Pd2RhV (#123) by DFT-r2SCAN -> G 97 GPa, Young's modulus 251 GPa
NiCdK2F6 (#225) by DFT-r2SCAN -> G 31 GPa, Young's modulus 82 GPa
L21 AlTaNi2 by DFT-PBE -> G 57 GPa, Young's modulus 156 GPa
KSiON (#29) by DFT-r2SCAN -> G 48 GPa, Young's modulus 123 GPa
HfAs (#225) by DFT-r2SCAN -> G 68 GPa, Young's modulus 175 GPa
2H-NbLiS2 by DFT-r2SCAN -> G 62 GPa, Young's modulus 149 GPa
ZnB2O4 (#82) by DFT-r2SCAN -> G 111.5 GPa, Young's modulus 282 GPa
TlSe-type InGaTe2 (I4/mcm) by r²SCAN+rVV10 -> G 16.7 GPa, Young's modulus 41 GPa
Fe2YB2 (#139), NSP calculation by DFT-r2SCAN -> G 70 GPa, Young's modulus 178 GPa
Li2TiSiO5 (P1) by DFT-r2SCAN -> G 75 GPa, Young's modulus 177 GPa
KCs2As (#194) by r²SCAN+rVV10 -> G 7 GPa, Young's modulus 18 GPa
ZnIr (#221) by DFT-r2SCAN -> G 91 GPa, Young's modulus 241 GPa
AlB2-type TaB2 (#191) by DFT-PBE -> G 196 GPa, Young's modulus 484 GPa [experiment: shear modulus = 228 GPa (powder), Young's modulus = 550 GPa]
LiAlC2O6 (#15) by r²SCAN+rVV10 -> G 54 GPa, Young's modulus 134 GPa
AlCrB2O6 (#148) by DFT-PBE -> G 123.7 GPa, Young's modulus 307 GPa
Tl3Ag3P2 (#166) by r²SCAN+rVV10 -> G 8.9 GPa, Young's modulus 25 GPa
ScCuGe (F-43m), no spin by DFT-r2SCAN -> G 65 GPa, Young's modulus 162 GPa
CoCu2O3 (#59) by r²SCAN+U -> G 49 GPa, Young's modulus 129 GPa
CuPtTi (#107) by DFT-r2SCAN -> G 63 GPa, Young's modulus 170 GPa
Al2CaO4 (#13) by DFT-r2SCAN -> G 58 GPa, Young's modulus 154 GPa
BeSiN2 (#164) by r²SCAN+rVV10 -> G 92.6 GPa, Young's modulus 223 GPa
D023 Al3Zr (#139) by DFT-r2SCAN -> G 91 GPa, Young's modulus 214 GPa [experiment: Young's modulus = 196 GPa (tetragonal)]
rock-salt TiC (Fm-3m) by DFT-PBE -> G 180 GPa, Young's modulus 435 GPa [experiment: shear modulus = 187 GPa (single-crystal shear modulus on the glide plane), Young's modulus = 470 GPa (fcc)]
LiTaS2 (P21/m) by DFT-r2SCAN -> G 52.2 GPa, Young's modulus 129 GPa
Ti3NTe (Cmcm) by DFT-r2SCAN -> G 65 GPa, Young's modulus 168 GPa
Mo2CoP2 (Pnma) by DFT-r2SCAN -> G 95 GPa, Young's modulus 250 GPa
AlBe2B2 (#194) by DFT-r2SCAN -> G 150 GPa, Young's modulus 339 GPa
ScTi2BeC4 (Immm) by DFT-r2SCAN -> G 163 GPa, Young's modulus 390 GPa
Cd3SiO5 (#129) by DFT-r2SCAN -> G 45 GPa, Young's modulus 121 GPa
Eu3Pb (Pm-3m) by DFT-r2SCAN -> G 21.4 GPa, Young's modulus 51 GPa
Al3ErO6 (#15) by DFT-PBE -> G 81 GPa, Young's modulus 205 GPa
NbTaCN (#160), NSP calculation by DFT-r2SCAN -> G 165 GPa, Young's modulus 423 GPa